Computed values

Compound & Symmetry & Functional & Remark & Enthalpy of formation [eV per atom] & experimental value \\
\hline
La$_{2}$FeSiO$_{6}$ & #2 & PW91 & not the ground state; doubtful: it includes the strain energy of another functional's geometry & -2.8 & - \\
In$_{2}$YAlN$_{4}$ & #1 & DFT (PBEsol) & doubtful: it relaxed to a cell whose proportions differ from the given one's by over 8% & -0.7 & - \\
Pb$_{4}$ZnS$_{4}$Se & #8 & DFT (PBEsol) & - & -0.5 & - \\
TiSiC2 & P3m1 & WC & doubtful: it includes the strain energy of another functional's geometry & -0.1 & - \\
tantalum nitride (TaN) & #194 & DFT (PBEsol) & - & -1.1 & TaN (hexagonal): formation enthalpy = -251 kJ/mol (298 K) \\
Mg$_{2}$MnO$_{4}$ & #55 & PBE+U & - & -2.6 & - \\
PdNi$_{3}$Si$_{8}$ & #65 & DFT (PBE) & - & -0.3 & - \\
SiSBr$_{2}$ & #12 & rVV10 & - & -0.3 & - \\
GeBi$_{2}$S$_{2}$Te$_{2}$ & #119 & SevenNet-0 (machine-learned potential) & - & -0.1 & - \\
NiZnSn$_{2}$O$_{6}$ & #146 & PBE+U & - & -1.8 & - \\
GaAl$_{7}$N$_{8}$ & #25 & DFT (PBE) & doubtful: it includes the strain energy of another functional's geometry & -1.3 & - \\
K$_{3}$PS$_{2}$Se$_{2}$ & #42 & DFT (PBE) & - & -0.9 & - \\
RbAuBr4 & P21/c & WC & doubtful: it includes the strain energy of another functional's geometry & -0.9 & formation enthalpy = -497.5 kJ/mol (isoperibol solution calorimetry) \\
rhombohedral antimony selenide & #166 & DFT-LDA & - & -0.2 & Sb2Se3 (Pnma): formation enthalpy = -128.7 kJ/mol, or -0.2668 eV/atom (298.15 K, weighted average of two determinations, calorimetry) \\
niobium-tin (Nb$_{3}$Sn) & #221 & MS2 & - & -0.2 & NbSn0.3333 (alloy, Pm-3n): formation enthalpy = -21.59 kJ/mol (298 K, Knudsen effusion mass spectrometry at high temperature) \\
YVCoCu & #38 & SevenNet-0 (machine-learned potential) & - & 0.1 & - \\
AlCl2Pd3Zr2 & No. 119 & PBE+D3(BJ) & - & -0.9 & - \\
GeSb$_{2}$SeTe$_{3}$ & #44 & DFT (PBE) & - & -0.1 & - \\
Ag$_{4}$Mn$_{2}$O$_{5}$ & #70 & PBE+U & - & -1.0 & - \\
La$_{2}$AsO$_{2}$ & #139 & DFT-LDA & doubtful: it includes the strain energy of another functional's geometry & -2.8 & - \\
WZr$_{3}$Si$_{2}$Ge$_{2}$ & #6 & vdW-DF-cx & doubtful: it includes the strain energy of another functional's geometry & -0.6 & - \\
CdCoSeTe & #8 & DFT (PBE) & doubtful: it includes the strain energy of another functional's geometry & -0.2 & - \\
PdNi$_{3}$Si$_{4}$ & #6 & PET-OMat-S (machine-learned potential) & - & -0.5 & - \\
cubic Laves phase MgZn$_{2}$ & - & PET-OMAD-S (machine-learned potential) & - & -0.1 & MgZn2 (P63/mmc): formation enthalpy = -32.7 kJ/mol, or -0.113 eV/atom (298 K, tin solution calorimetry) \\